DFT results

| Compound | Space group | System | Method | Remark | Result | measured |
|---|---|---|---|---|---|---|
| 1T-NiTe₂ | - | - | PBE+D3(BJ) | - | volume per atom 21.7 A^3/atom | volume 22.94 Å³/atom (diffraction) |
| hcp Ir | - | - | DFT-PBEsol | - | min. optical phonon freq. at Γ (imag. as negative) 125.2 cm-1 | - |
| brannerite-type V₂ZnO₆ | - | at 8 GPa | DFT (r2SCAN) | - | longest O–neighbour distance in the first coordination sphere 1.826 Å; volumetric strain -6.467 % | - |
| NbZrHf₂O₈ | P4̄m2, tetragonal | - | DFT-PBE | doubtful | density of states within about 0.4 eV of the Fermi energy 0.260 states/eV per atom | - |
| Mo₄S₇Se | Pm, monoclinic | -4.5% biaxial strain in the (001) plane, other dimensions held | PBE+D3(BJ) | - | strain energy 68.17 meV per atom; mean biaxial stress (tension positive) -14.97 GPa | - |
| TlZnCuSb₂ | Pmmm, orthorhombic | - | PET-MAD-S 1.6 (machine-learned potential) | - | E_form 0.14 eV per atom | - |
| Mn₂Ca₃O₇ | Cmcm, orthorhombic | -1.2% uniaxial strain along [001] | MACE-MPA-0+D3(BJ) (machine-learned potential) | - | volume per atom 11.3 A^3/atom | unstrained Mn2Ca3O7 (Cmcm): volume 11.21 Å³/atom (diffraction) |
| Y2ScGaN4 | R-3m | - | PBE0 | - | calculated electronic band gap 2.21 eV | - |
| VHfSi₄ | Amm2, orthorhombic | - | PET-OMAD-S (machine-learned potential) | - | E_form -0.52 eV per atom | - |
| S | Pm3̄m, cubic | - | DFT-PBE | - | density of states within about 0.2 eV of the Fermi energy 0.442 states/eV per atom | - |
| Ga₅PAsSb₃ | R3m, rhombohedral | - | PET-OMat-S (machine-learned potential) | - | elastic modulus C44 27.75 GPa | - |
| BiAgCl₄ | - | isolated sheet | DFT-PBEsol | doubtful | hole effective mass mh* harmonically averaged over directions 1.336 mₑ | - |
| 8H-ZnS | P6₃mc, hexagonal | +1.6% biaxial strain in the (0001) plane | DFT (r2SCAN) | - | hole effective mass mh* harmonically averaged over directions 0.412 mₑ; strain energy 4.860 meV per atom; mean biaxial stress (tension positive) 2.595 GPa | unstrained ZnS (phase not stated): hole mass 0.59 m_e |
| SrCaSn2O6 | P4/mmm | on the lattice of SrPbSn2O6 | DFT-PBEsol | - | electron band mass 0.19 mₑ | - |
| Ba2ZrTiO6 | P4/mmm | - | SevenNet-0 (machine-learned potential) | - | volume per atom 14.3 A^3/atom | - |
| NbRu₂PbO₆ | P4/mmm, tetragonal | - | MACE-MPA-0 (machine-learned potential) | - | min. optical phonon freq. at Γ (imag. as negative) -279.8 cm-1 | - |